| formula | symmetry | case | method | remark | result | measured |
|---|---|---|---|---|---|---|
| CaCd5O6 | P-62m | - | DFT-PBEsol | - | ΔHf -1.4 eV atom⁻¹ | - |
| Sc2YN3 | P-3m1 | - | DFT-PBEsol | - | ΔHf -2.0 eV atom⁻¹ | - |
| CoCdH3 | Cmcm | at p = 4 GPa | optB88-vdW | - | computed E_gap 0.0 eV | - |
| LiIn | P4/mmm | - | DFT-PBEsol | - | ρ 5.419 g cm⁻³; average nearest-neighbor distance 2.895 Å; average distance from the Li site to its 12 nearest neighbors 3.036 Å | LiIn (Fd-3m): density = 5.158 g/cm³ (single crystal, 293 K) |
| LaGdB8C4 | I4/mmm | - | PET-OMat-S (machine-learned potential) | - | volume 9 Å^3/atom | - |
| CsTiOSe | Pmm2 | - | vdW-DF2 | doubtful: it includes the strain energy of another functional's geometry | ΔHf -1.8 eV atom⁻¹ | - |
| MgIr2Al | Fm-3m | at the lattice parameters of MgIr2Si | PET-OMat-S (machine-learned potential) | without LO-TO splitting | highest phonon wavenumber at q = 0 (without LO–TO splitting) 375 cm⁻¹ | - |
| InGa2AlO6 | R3 | - | PBE+D3(BJ) | - | average electron effective mass 0.24 m_e | - |
| IrGe | Pnma | +1% (001) biaxial strain, out-of-plane dimension fixed | DFT-PBEsol | - | computed E_gap 0.0 eV | unstrained IrGe (Pnma): band gap = 0 eV (a metal, no gap) |
| Pb4MgSnTe6 | P-3m1 | - | MACE-MPA-0 (machine-learned potential) | - | volume 33 Å^3/atom | - |
| 3R-TaS2 | - | - | DFT (LDA) | - | density of states N(E) averaged over approximately EF ± 0.2 eV 0.732 states/eV per atom; mean Fermi velocity ⟨vF⟩ 2.893 10⁵ m/s; relative energy vs. the 2H polytype 6.17 meV atom⁻¹ | - |
| Sr5Cr2BiO10 | I4/mmm | - | DFT-r2SCAN | - | maximum spin magnetic moment on a single atom 2.340 μ_B | - |
| double perovskite Ba2YNbO6 | - | uniaxially strained by -0.75% along [111] | DFT-PBE | - | static εr 78 | unstrained Ba2YNbO6 (Fm-3m): static permittivity = 29 (ceramic, 300 K, at 4.9 GHz) |
| ZrGe2O6 | C222 | - | DFT-PBE | doubtful: it includes the strain energy of another functional's geometry | ΔHf -2.1 eV atom⁻¹ | - |
| FeOCl | - | sheet | PBE+U | not the ground state | maximum spin magnetic moment on a single atom 4.181 μ_B | - |
| TiWO5 | Pm | - | DFT-r2SCAN | - | density of states N(E) averaged over approximately EF ± 0.2 eV 0.049 states/eV per atom | - |